We ran HSE06 hybrid DFT on BaSe3 (barium selenide) in P-421m (at 1.5 GPa) and found that its calculated Eg^dir is 2.026 eV. In experiments on BaSe3 (P-421m) at ambient pressure, the smallest direct gap is 1.7 eV (powder, optical absorption edge).
We ran r2SCAN meta-GGA on CdB2GeO6 in R-3 and found that its density ρ is 5.157 g/cc, its average nearest-neighbour interatomic distance is 1.524 angstrom, its length of lattice vector a is 4.706 angstrom, its c-axis length is 15.24 angstrom and its ⟨dNN⟩ (Cd site, 6-fold coordination) is 2.325 angstrom.
We ran vdW-DF-cx on YSH in P63/mmc (+2% biaxial strain in the (11-20) plane) and found that its energy relative to the unstrained structure is 7.673 meV atom⁻¹ and its mean in-plane stress σ∥ (positive = tensile) is 4.029 GPa.
When CaInO6I in P312 is calculated with r2SCAN meta-GGA, the lowest q = 0 optical phonon frequency ν_opt (minus sign if imaginary) is 96.35 cm-1, the mean electronic dielectric constant ε∞ is 3.317, the n_avg (long-wavelength limit, mean over directions) is 1.821 and the birefringence (ne − no) is -0.154.
We ran r2SCAN+D4 on BiSb3Te4S2 in Pm and found that its harmonic mean of the directional hole effective masses is 0.141 m0.
We ran DFT (PBEsol) on CsRb2BiF6 in R3 and found that its average volume per atom is 23 Å³ per atom.
We ran r2SCAN meta-GGA on ZnIn2SnAs4 (zinc indium tin arsenide) in I-42m (on the lattice of ZnIn2SnP4) and found that its average nearest-neighbour interatomic distance is 2.443 angstrom and its ⟨dNN⟩ (As site, 4-fold coordination) is 2.506 angstrom.
When CsRbO2Cl in Cm is calculated with r2SCAN meta-GGA, the average volume per atom is 29 Å³ per atom.
We ran SevenNet-l3i5 (machine-learned potential) on Ta2AuAl intermetallic in I4/mmm (remark: without LO-TO splitting) and found that its highest phonon wavenumber at q = 0 (without LO–TO splitting) is 273 cm-1.
We ran PET-MAD-S 1.6 (machine-learned potential) on Pt2CuAl intermetallic in P4mm (remark: doubtful: the cell is unstable against strain in DFT) and found that its c11 is 105.7 GPa, its c12 is 173.8 GPa, its c13 is 152.0 GPa, its c33 is 253.2 GPa and its c44 is 59.96 GPa.
We ran DFT (PBEsol) on L21 MnFe2Si (+3.6% shear strain between [110] and [001]) and found that its average DOS within approximately ±0.2 eV of the Fermi level is 0.995 states/eV per atom, its ⟨vF⟩ is 1.330 10⁵ m/s, its spin polarisation in the vicinity of the Fermi level is 98.05 %, its highest spin moment of any atom is 2.399 μ_B, its energy relative to the unstrained structure is 7.896 meV atom⁻¹ and its τ is 6.684 GPa.
When Ga3AlN2Sb2 in R3m is calculated with HLE17 (remark: doubtful), the average DOS within approximately ±0.2 eV of the Fermi level is 0.250 states/eV per atom.
We ran r2SCAN+SOC on Ga2AlBP4 in P3m1 and found that its ΔEf is -0.4 eV atom⁻¹.
When Ta2Pd3Ru3Si4 (tantalum palladium ruthenium silicide) in I4/mmm is calculated with OFR2, the average volume per atom is 14 Å³ per atom.
We ran HSE06 hybrid DFT on TaWCo4 intermetallic in Cmmm (on the lattice of TaWMo4) and found that its average DOS within approximately ±0.2 eV of the Fermi level is 0.526 states/eV per atom, its spin polarisation in the vicinity of the Fermi level is 4.80 % and its highest spin moment of any atom is 2.056 μ_B.
We ran PET-OMAD-S (machine-learned potential) on BaMgIn2 intermetallic in Fm-3m and found that its G_VRH is 9.28 GPa, its aggregate Young's modulus Y (VRH) is 25.59 GPa, its c11 is 46.07 GPa, its c12 is 29.87 GPa, its c44 is 10.16 GPa and its polycrystalline Poisson's ratio ν (Hill average) is 0.379.
We ran HSE06 hybrid DFT on CaMg3 intermetallic in P63/mmc and found that its calculated band gap is 0.0 eV.
We ran DFT-LDA on PtIr2Cu intermetallic in P4/mmm and found that its calculated band gap is 0.0 eV.
When In2Al3AsBi4 in R3m is calculated with r2SCAN+SOC, the ΔEf is 0.0 eV atom⁻¹.
We ran r2SCAN meta-GGA on MgCd3Hg2S6 (magnesium cadmium mercury sulfide) in P3m1 (+0.8% uniaxial strain along [11-20]) (remark: without LO-TO splitting) and found that its highest phonon wavenumber at q = 0 (without LO–TO splitting) is 364 cm-1.
When SrCdSn in P63mc is calculated with rMS-RPBEl, the average DOS within approximately ±0.2 eV of the Fermi level is 0.102 states/eV per atom.
We ran PET-OMat-S (machine-learned potential) on BeAl2Te4 (beryllium aluminum telluride) in I-4 (remark: without LO-TO splitting) and found that its highest phonon wavenumber at q = 0 (without LO–TO splitting) is 445 cm-1.
We ran r2SCAN meta-GGA on Cs3RbAg2P2 in Pm and found that its calculated band gap is 1.2 eV.
When Hg3SSe2 in Imm2 (on the lattice of Cd3SSe2) is calculated with r2SCAN meta-GGA, the average nearest-neighbour interatomic distance is 2.582 angstrom and the ⟨dNN⟩ (Hg site, 4-fold coordination) is 2.620 angstrom.